DFT results

When SnSi<sub>3</sub>C<sub>4</sub> (P3m1, #156) is calculated with GFN1-xTB (tight binding), the average volume per atom is 11.8 A^3/atom.
We ran DFT-r2SCAN on LiAlSn2O6 (R3) and found that its m<sub>e</sub>* is 0.33 m₀.
When B2 ScCd (Pm-3m, #221) is calculated with DFT (LDA), the N(E) within ~0.2 eV of E<sub>F</sub> is 1.159 states/eV per atom and the average electron speed at the Fermi level is 2.925 10⁵ m/s.
We ran PBE+D4 on InGa<sub>3</sub>Al<sub>2</sub>N<sub>6</sub> (P3m1, #156) (+2.25% biaxial strain parallel to (0001), zero out-of-plane strain) and found that its calculated direct gap E<sub>g</sub>,dir is 1.043 eV.
We ran DFT-r2SCAN on CaI2 (P42/mnm) and found that its average volume per atom is 42.9 A^3/atom.
Experimentally, Bi2Se3 (R-3m) at ambient pressure has a highest zone-centre phonon of 174.5 cm⁻¹ (single crystal, Raman scattering). When rhombohedral bismuth selenide (under 6 GPa) is calculated with MACE-MPA-0+D3(BJ) (machine-learned potential) (remark: without LO-TO splitting), the highest Γ-point phonon frequency is 214 cm^-1.
When RuNi (R-3m, #166) (+1.5% biaxial strain parallel to (0001), zero out-of-plane strain) is calculated with AM05, the N(E) within ~0.2 eV of E<sub>F</sub> is 1.474 states/eV per atom and the average electron speed at the Fermi level is 3.411 10⁵ m/s.
We ran BLYP on BiScAl2O6 (I-42m) and found that its m<sub>e</sub>* is 0.33 m₀.
When MnAu2 (I4/mmm) is measured, the saturation moment per atom is 1.16 μB (in a saturating field, field-induced ferromagnetic state, above 20 kOe). When MnAu2 (I4/mmm) is calculated with DFT (LDA), the net magnetization is 1.33 μ_B/atom.
When CsNi<sub>3</sub>Sn<sub>3</sub> (Pmmn, #59) is calculated with DFT-PBE, the formation enthalpy is 0.05 eV per atom.
We ran HSE03 on CsVMo2O8 (P-3m1) and found that its net magnetization is 0.17 μ_B/atom.
We ran DFT-PBE on FePdAs (P-62m) (remark: not the ground state) and found that its average volume per atom is 14.7 A^3/atom.
When rocksalt sodium fluoride (uniaxially strained by +2% along [110]) is calculated with DFT (LDA), the energy difference ΔE with respect to the unstrained lattice is 1.165 meV atom⁻¹ and the uniaxial stress (tension positive) is 1.635 GPa.
We ran DFT-PBE on Al<sub>2</sub>CTe (R3m, #160) (shear strain of +4.5% between the [1-100] and [0001] directions) and found that its energy difference ΔE with respect to the unstrained lattice is 2.651 meV atom⁻¹ and its shearing stress (τ) is 0.936 GPa.
When Cu2InGaO4 (P-3m1) (+1.5% uniaxial strain along [0001], other dimensions held) is calculated with GW (G₀W₀@PBE), the calculated VBM–CBM gap is 1.47 eV.
We ran DFT-PBE on Ga<sub>2</sub>AlP<sub>3</sub> (I-4m2, #119) and found that its harmonic mean of the directional hole effective masses is 0.249 m₀, its polycrystalline shear modulus in the Voigt-Reuss-Hill approximation is 49.80 GPa, its Young's modulus (Voigt–Reuss–Hill average) is 123.4 GPa, its single-crystal elastic constant C11 is 154.4 GPa and its single-crystal elastic constant C12 is 27.10 GPa.